First-principles data

With r2SCAN, we obtain for LaBeSbO (space group No. 129) (remark: doubtful: it includes the strain energy of another functional's geometry) a formation energy of -1.9 eV/atom.
Calculations on HfVH3 (space group No. 63) with optB88-vdW (remark: doubtful: it includes the strain energy of another functional's geometry) yield a formation energy of -0.2 eV/atom.
With PBE, we obtain for LiBiSe3 (space group No. 167) a formation energy of -0.2 eV/atom.
Calculations on NbWC (space group No. 156) with PBEsol yield a formation energy of -0.4 eV/atom.
Calculations on NiAg3 (space group P4/mmm) with r2SCAN (remark: doubtful: it includes the strain energy of another functional's geometry) yield a formation energy of 0.2 eV/atom.
With PW91, we obtain for La5YO9 (space group No. 156) (remark: doubtful: it includes the strain energy of another functional's geometry) a formation energy of -3.5 eV/atom.
With SevenNet-l3i5 (machine-learned potential), we obtain for As4NI (space group No. 156) (remark: doubtful: it includes the strain energy of another functional's geometry) a formation energy of 0.4 eV/atom.
With PBE, we obtain for ordered Ge0.25Si0.75O2 (space group No. 5) (remark: doubtful: it includes the strain energy of another functional's geometry) a formation energy of -2.4 eV/atom.
With MACE-MPA-0 (machine-learned potential), we obtain for Cr3Pb (space group No. 223) a formation energy of 0.6 eV/atom.
With SevenNet-0 (machine-learned potential), we obtain for CaZn5O6 (space group R3) a formation energy of -1.7 eV/atom.
Calculations on ordered Rb0.5Li0.5S (space group No. 156) with SevenNet-0+D3(BJ) (machine-learned potential) yield a formation energy of -0.9 eV/atom.
Calculations on ordered Ga0.5In0.5Sb (space group No. 156) with LDA yield a formation energy of -0.1 eV/atom.
With LDA, we obtain for CdAl2SnO6 (space group No. 187) a formation energy of -1.8 eV/atom.
Calculations on LaScInN3 (space group No. 44) with AM05 (remark: doubtful: it includes the strain energy of another functional's geometry) yield a formation energy of -0.9 eV/atom.
Calculations on ordered Mg0.5Zn0.5Ge0.5Si0.5O3 (space group No. 146) with LDA (remark: doubtful: it includes the strain energy of another functional's geometry) yield a formation energy of -2.5 eV/atom.
With PBE, we obtain for In2AlAsSb2 (space group P3m1) a formation energy of -0.2 eV/atom.
Calculations on NaAg2PS4 (space group No. 113) with r2SCAN (remark: doubtful: it includes the strain energy of another functional's geometry) yield a formation energy of -0.5 eV/atom.
With SevenNet-0 (machine-learned potential), we obtain for CoAl2 (space group No. 65) (remark: doubtful: it relaxed to a cell whose proportions differ from the given one's by over 8%) a formation energy of -0.4 eV/atom.
With PBEsol, we obtain for KAgH2O2 (space group Pm) a formation energy of -0.9 eV/atom.
With LDA, we obtain for YTaO4 (space group No. 119) a formation energy of -3.6 eV/atom. When YTaO4 (M' monoclinic, P2/c) is measured, the formation enthalpy is -2067 kJ/mol (powder, 298 K, oxide melt solution calorimetry with literature oxide enthalpies).
With LDA, we obtain for PdPtTe2 (space group No. 12) a formation energy of -0.2 eV/atom.
Calculations on Zn6S5Se (space group No. 115) with revTPSS (remark: doubtful: it includes the strain energy of another functional's geometry) yield a formation energy of -0.7 eV/atom.
With r2SCAN+D3(BJ), we obtain for B4N3Sb (space group Pmm2) (remark: doubtful: it includes the strain energy of another functional's geometry) a formation energy of 0.1 eV/atom.
With PBEsol, we obtain for ordered NaTa0.5Nb0.5O3 (space group No. 38) a formation energy of -2.5 eV/atom.